Simulation summary

MoSSe (space group P-6m2), neutral Mo vacancy (next to 6 Se), 24-atom cell, from the pure elements / optB88-vdW (remark: doubtful: it includes the strain energy of another functional's geometry) / defect formation energy: 4.6 eV
CsCl-type AgSc, Sc-site Ta (Ta(Sc)), substituted fraction x = 1/16 / GGA-PBE / mean density of states in a window of roughly ±0.4 eV centred on E_F: 1.053 states/eV per atom
ZrGe2SiO8 (space group Pmmm, No. 47) / PW91 / formation enthalpy: -2.2 eV/atom
C3GeSi6 (space group Cm, No. 8), C-site Ga (Ga(C)) (site 1 of 3), substituted fraction x = 1/9 / PET-OMAD-S (machine-learned potential) / energy of substitution: 0.7 eV
Sn3Ge5 (space group Cm, No. 8) / PET-MAD-S 1.6 (machine-learned potential) / formation enthalpy: 0.1 eV/atom
Na2ClBr (space group R-3m) / GGA-PBE / unit-cell edge length a: 4.142 Å / c lattice constant: 20.31 Å
yttrium orthoaluminate (space group R-3c, No. 167), (11-20) face, 10.6 Å thin film / PET-OMat-S (machine-learned potential) / surface energy γ: 1.2 J m⁻²
NiCuSeTe (space group R3m, No. 160), (11-20) face, 3.7 Å thin film / BLYP / work function: 4.2 eV
ZnCdSe2 (space group P3m1, No. 156), (11-20) face, 6.2 Å thin film / HSE06@PBE / ionization potential (IP): 6.5 eV
Fe3CoPdNi (space group Amm2), (010) surface, 3.6 Å film / EAM (force field) / surface energy γ: 1.7 J m⁻²
GaInN2 (space group Pmc21, No. 26), (010) face, 17.7 Å thin film / PBEsol+D3(BJ) / calculated minimum vertical band gap: 0.418 eV; vs lab value: In0.5Ga0.5N (alloy, wurtzite, P63mc): band gap 1.75 eV (film, 295 K, optical absorption)
rosiaite-type lead metaantimonate / MACE-MPA-0 (machine-learned potential) / volume per atom: 15 A^3/atom; vs lab value: volume 14.49 Å³/atom (diffraction)
TiZr2HfN2 (space group Amm2, No. 38) / PET-OMAD-S (machine-learned potential) (remark: without LO-TO splitting) / maximum zone-center phonon frequency (no LO-TO splitting): 593 cm⁻¹
TiZr3Si4 (space group Pm, No. 6), Si-site In (In(Si)) (site 2 of 4), substituted fraction x = 1/16 / r²SCAN / energy of substitution: 1.8 eV
GeSi3O8 (space group P2/m, No. 10), neutral vacant Si site (Vac(Si)) (site 2 of 2), 48-atom simulation cell, with respect to the elemental phases / GGA-PBE / defect formation energy: 13.5 eV
Mg2CdSnO4 (space group Pm), Ag substituting for Mg (site 1 of 2), 1 in 8 / vdW-DF-cx / calculated gap between the highest occupied and lowest unoccupied levels: 0.000 eV
zinc-blende SiGe (space group F-43m) / PBE0 / calculated energy band gap: 1.8 eV; vs lab value: Si0.5Ge0.5 (alloy, amorphous): optical gap 1.45 eV (film, hydrogenated a-Si,Ge:H, about 50 at.% Ge, glow discharge, Tauc plot)
Cr6Cu2CN (space group Fm-3m) / r²SCAN / highest Γ-point phonon frequency of the simulation cell: 785.0 cm⁻¹
silica (space group P-1, No. 2), Si-site Bi (Bi(Si)) (site 1 of 2), substituted fraction x = 1/12 / GGA-PBE / net magnetic moment of the simulation cell (spin only): 1 μB / highest spin magnetic moment among all atomic sites: 0.217 μB
CaSr2F6 (space group P-3m1, No. 164) / LDA / unit-cell edge length a: 3.933 Å / c lattice constant: 9.601 Å
LaOBiTe2 (space group P4/nmm, No. 129), (110) face, 4.2 Å thin film / r2SCAN+D4 (remark: doubtful: the cells may differ in a second way, such as a distortion that only some of them made, so their differences needn't come from the stated change) / E_vac − E_CBM: 4.1 eV
BiSbS3 (space group P21/m), sheet, 2 layers / r2SCAN+D3(BJ)-ATM / calculated energy band gap: 1.0 eV
GaInSeTe (space group Cm, No. 8) / r2SCAN+D3(BJ)-ATM+SOC / hole eff. mass (directional harmonic avg.): 0.208 m_0
Al4CuRu (space group I422, No. 97), (100) face, 11.9 Å thin film / GGA-PBEsol / work function: 4.2 eV
SnHf2S6 (space group C2/m, No. 12) / SevenNet-0+D3(BJ) (machine-learned potential) (remark: without LO-TO splitting) / maximum zone-center phonon frequency (no LO-TO splitting): 328 cm⁻¹
NbTaN (space group P3m1, No. 156), (11-20) face, 7.8 Å thin film / BLYP / mean density of states in a window of roughly ±0.2 eV centred on E_F: 0.624 states/eV per atom
anti-K2NiF4-type Ca4As2O / GGA-PBEsol / volume per atom: 22 A^3/atom
C (space group R-3m), As substituting for C, under +0.5% of biaxial strain in the (111) plane, 1 in 32 / GGA-PBEsol / unit-cell edge length a: 2.528 Å / c lattice constant: 6.335 Å / ⟨d_NN⟩ (dopant site, 4-fold coordination): 1.799 Å / atomic volume change ΔΩ/Ω_0: 2.981 %
NaLi3H8N4 (space group C2) / PET-OMAD-S (machine-learned potential) / formation enthalpy: -0.5 eV/atom
Zr3Hf (space group P63/mmc, No. 194), Hf-site Sc (Sc(Hf)), substituted fraction x = 1/6 / GGA-PBEsol / energy of substitution: -0.2 eV
SnSiGe2 (space group Cm, No. 8) / GGA-PBE / volume per atom: 26 A^3/atom
Al2BN3 (space group Cmc21, No. 36), (100) face, 8.9 Å thin film / GGA-PBE / E_vac − E_CBM: 2.2 eV